DFT results

Within GGA-PBEsol, HfPd2O6 (space group P-31m, no. 162) is found to have a C33 of 232.4 GPa, a C44 of 136.5 GPa, a νH of 0.315, an aggregate compressional wave velocity VP of 6.506 km/s, an isotropic aggregate VS of 3.382 km/s and a Debye temperature derived from elastic moduli of 504.5 K.
Within PET-MAD-S 1.6 (machine-learned potential), Ge4Si7C (space group P3m1) (-0.75% biaxial strain in the (0001) plane) is found to have a mean atomic volume of 19.1 Å^3/atom.
Within r2SCANh, Hg2Mg4S3Se3 (space group P3m1, no. 156) is found to have a calculated band gap of 1.80 eV.
Within PBEsol+DMFT, LuVNO (space group P4/mmm, no. 123) (+4.5% biaxial strain parallel to (001)) is found to have a calculated band gap of 1.26 eV.
ordered Cd0.2Hg0.8Se0.6Te0.4 (space group Cm, no. 8) was studied in HISS, where its calculated min. direct gap equals 0.393 eV.
Within vdW-DF-cx, ordered FeCo2Si1.5Ge0.5 (space group Pmm2, no. 25) is found to have a magnetic moment of 0.44 μB per atom.
Within DFT-LDA, Ga3Al5N8 (space group P1) (P1 order with 50% unlike pairs) (remark: doubtful: it includes the strain energy of another functional's geometry) is found to have an energy per atom referenced to the Pm-ordered phase with 50% unlike pairs of -3.332 meV per atom.
ZrCu4Al8 (space group I4/mmm, no. 139) was studied in rVV10, where its calculated band gap equals 0.00 eV.
VW3C2N2 (space group P3m1, no. 156) was studied in HSE, where its formation energy equals -0.31 eV per atom.
Within PET-OMat-S (machine-learned potential), Pb8SSe7 (space group P-6m2) is found to have a mean atomic volume of 36.4 Å^3/atom.
In2SnC (space group P63/mmc) was studied in HSE (remark: without LO-TO splitting), where its highest phonon wavenumber at q = 0 (without LO–TO splitting) equals 398 1/cm.
ScCuGa2 (space group Cmcm) was studied in r2SCAN+SOC, where its formation energy equals -0.53 eV per atom.
Within r²SCAN, ordered Zr0.5Ti2.5GaO (space group Amm2, no. 38) is found to have a mean atomic volume of 14.0 Å^3/atom.
AgCuCl6 (space group P312, no. 149) was studied in PET-MAD-S 1.6 (machine-learned potential), where its C44 equals 10.74 GPa, its νH equals 0.366, its aggregate compressional wave velocity VP equals 3.791 km/s, its isotropic aggregate VS equals 1.744 km/s and its Debye temperature derived from elastic moduli equals 210.4 K.
GaAlNSb (space group Pmc21, no. 26) was studied in GGA-PBEsol (remark: without LO-TO splitting), where its highest phonon wavenumber at q = 0 (without LO–TO splitting) equals 723 1/cm.
Within GGA-PBEsol, Zn3As2 (space group P-3m1, no. 164) is found to have a mean atomic volume of 17.9 Å^3/atom. Measurements on Zn3As2 (Pn-3m) find a volume of 19.61 Å³/atom (diffraction).
ordered Mo0.75W0.25Te2 (space group Imm2, no. 44) was studied in r2SCAN+rVV10, where its unit-cell parameter a equals 3.547 angstrom, its cell parameter along the b axis equals 28.42 angstrom, its length of lattice vector c equals 6.143 angstrom, its crystallographic density Dx equals 8.007 g/cc, its nearest-neighbor distance averaged over all atoms equals 2.724 angstrom and its shortest bond length from W to its first coordination sphere equals 2.723 angstrom.
Ir7Co (space group I4/mmm) was studied in GGA-PBEsol, where its crystallographic density Dx equals 21.27 g/cc, its nearest-neighbor distance averaged over all atoms equals 2.686 angstrom, its unit-cell parameter a equals 5.371 angstrom, its length of lattice vector c equals 7.600 angstrom and its average Ir-site bond length (12 nearest neighbors) equals 2.686 angstrom.
NaLiZnTe2 (space group P3m1, no. 156) was studied in GGA-PBEsol, where its hole effective mass (harmonic mean over directions) equals 0.360 m₀, its Hill-averaged shear modulus GH equals 14.44 GPa, its polycrystalline Young's modulus (Hill) equals 36.89 GPa, its C11 equals 56.83 GPa and its C12 equals 21.96 GPa.
Cs2NaYbCl6 (space group Fm-3m) (+1.2% biaxial strain in the (001) plane) was studied in SOGGA11-X (remark: 4f levels left out), where its calculated min. direct gap equals 8.300 eV.
Within MACE-MPA-0 (machine-learned potential), Ba2AlSnAs (space group P21/m, no. 11) is found to have a mean atomic volume of 36.5 Å^3/atom.
Within r²SCAN, HfN (space group P63/mmc, no. 194) (uniaxial strain ε = -1.5% along [0001]) (remark: doubtful) is found to have a mean Fermi velocity ⟨vF⟩ of 5.173 10⁵ m/s.
K2MgCl2I2 (space group I4/mmm, no. 139) (pressure: 2 GPa) was studied in QSGW, where its calculated band gap equals 7.07 eV.
Within PET-OMAD-S (machine-learned potential), W3Ti2Si2C7 (space group R3m) (at 1.5 GPa) is found to have a mean atomic volume of 12.0 Å^3/atom.
Within HSE, black orthorhombic CsPbI3 (+1.5% biaxial strain in (001), no Poisson relaxation) is found to have a calculated min. direct gap of 3.307 eV.
Within r²SCAN, Bi2InO4F (space group C2/m, no. 12) (+1.6% biaxial strain in (001), no Poisson relaxation) is found to have a median optical transition energy of 6.643 eV, an E_strain of 4.655 meV per atom and an avg. in-plane stress (+ = tension) of 3.673 GPa.
TiTaSTe3 (space group P3m1, no. 156) was studied in MS-PBEl, where its calculated band gap equals 0.00 eV.
Within HSE06+D3(BJ), C5H8NO3PS (space group P21/c, no. 14) is found to have a mean atomic volume of 10.1 Å^3/atom. In experiments on it, the volume is 10.47 Å³/atom (180 K, diffraction).
Within vdW-DF3-opt2, ordered ScHf2.5Zr0.5N4 (space group I4/mmm, no. 139) is found to have an electronic DOS in a window of about ±0.4 eV centered on the Fermi energy of 0.288 states/eV per atom.
TaMo7 (space group Immm, no. 71) was studied in r²SCAN, where its electronic DOS in a window of about ±0.2 eV centered on the Fermi energy equals 0.503 states/eV per atom.
KHTeO3 (space group P-1, no. 2) was studied in MACE-MPA-0 (machine-learned potential), where its mean atomic volume equals 18.2 Å^3/atom.
KP6 (space group Pm-3m, no. 221) was studied in DFT-LDA (remark: doubtful), where its electronic DOS in a window of about ±0.2 eV centered on the Fermi energy equals 0.381 states/eV per atom.